| Crystal | Space group | Case | Method | Remark | Calculated band gap [eV] | observed |
|---|---|---|---|---|---|---|
| BaMg2O3 | Immm, orthorhombic | P = 8 GPa | rMS-RPBEl | - | 3.50 | - |
| Ti3Ge4Si2 | C222, orthorhombic | - | hybrid DFT (HSE06) | - | 0.00 | - |
| Sn4AsI2Br3 | C2/m, monoclinic | - | DSH | - | 0.99 | - |
| RuPdGa2 | P4/mmm, tetragonal | - | vdW-DF2 | - | 0.00 | - |
| ScAl4As5 | I-4, tetragonal | in the GaAl4As5 lattice | DFT-PBEsol | - | 1.54 | - |
| TiVSi | P4/nmm, tetragonal | -2% [100] uniaxial strain | hybrid DFT (HSE06) | - | 0.00 | - |
| AuInTe4 | C2/m, monoclinic | (001) biaxial strain, ε_∥ = +3%, ε_⊥ = 0 | DFT (LDA) | - | 0.00 | - |
| MgZn2S2Te | Imm2, orthorhombic | -0.8% [100] uniaxial strain | PBEsol+D3 | - | 1.11 | - |
| TlCdRhCl6 | P312, trigonal | (10-10) biaxial strain, ε_∥ = +1%, ε_⊥ = 0 | GW (G₀W₀@PBEsol) | - | 3.24 | - |
| YSc2InN4 | I4/mmm | +2% uniaxial strain along [110], other dimensions held | hybrid DFT (HSE06) | - | 1.66 | - |
| AuRhS2 | R-3m, rhombohedral | - | DFT (r2SCAN) | - | 0.92 | - |
| CsLi2RhCl6 | R-3, rhombohedral | P = 6 GPa | hybrid DFT (HSE06) | - | 3.73 | - |
| CsKNaLuF6 | I-4, tetragonal | - | HISS+SOC | - | 9.47 | - |
| Cs2PbBrCl2I | Imm2, orthorhombic | - | hybrid DFT (HSE06) | - | 3.02 | - |
| ZrSnTe4 | I-4, tetragonal | in the TiSnTe4 lattice | HISS+SOC | - | 0.86 | - |
| alpha-AlH3 | - | - | GW (G₀W₀@PBEsol) | - | 4.36 | optical gap 3.72 eV (powder, UV-vis diffuse reflectance absorption edge) |
| Zr3Cu2AuAl3 | P-62m, hexagonal | - | SCAN | - | 0.00 | - |
| Ti6BSi2 | P-62m | - | BLYP | - | 0.00 | - |
| Pb5C4Ge | I-4m2, tetragonal | +1% equibiaxial strain in (001) | DFT (r2SCAN) | - | 0.00 | - |
| Ta2NiAu | P4mm, tetragonal | - | hybrid DFT (HSE06) | - | 0.00 | - |
| LaPtAs | Cmcm, orthorhombic | - | DFT-PBEsol | - | 0.00 | - |
| wurtzite AlP | P63mc | +1.6% biaxial strain in the (0001) plane | r²SCAN50 | - | 4.78 | unstrained AlP (zinc blende, F-43m): band gap 2.43 eV (298 K) |
| Yb2ScInO | P4/mmm, tetragonal | - | HSEsol | - | 0.00 | - |
| IrNiSi4 | R-3m | - | hybrid DFT (HSE06) | - | 0.00 | - |
| AgBiS2 | P-4m2, tetragonal | - | CAM-B3LYP | doubtful | 2.72 | AgBiS2 (phase not stated): optical gap 0.9 eV (reflectivity) |
| NaPdPS4 | I4/mcm, tetragonal | - | SCAN+rVV10 | - | 1.35 | - |
| RbNa2TaSe4 | I-42m, tetragonal | - | GW (G₀W₀@HSE06) | - | 3.94 | - |
| wurtzite CdO | - | +3% equibiaxial strain in (10-10) | DFT (LDA) | - | 0.00 | unstrained CdO (Fm-3m): optical gap 2.3 eV |
| AsNO | P32, trigonal | in the PNO lattice | RS-DDH | - | 4.95 | - |
| Ga2SeS | R3m, rhombohedral | +1% [1-100] uniaxial strain | HSE06+D3(BJ) | - | 1.79 | - |
| AgCuNiSnTe4 | I-4, tetragonal | - | DFT (r2SCAN) | - | 0.00 | - |
| Ca4BiTe2Cl | I4/mmm, tetragonal | - | r²SCAN50 | - | 3.93 | - |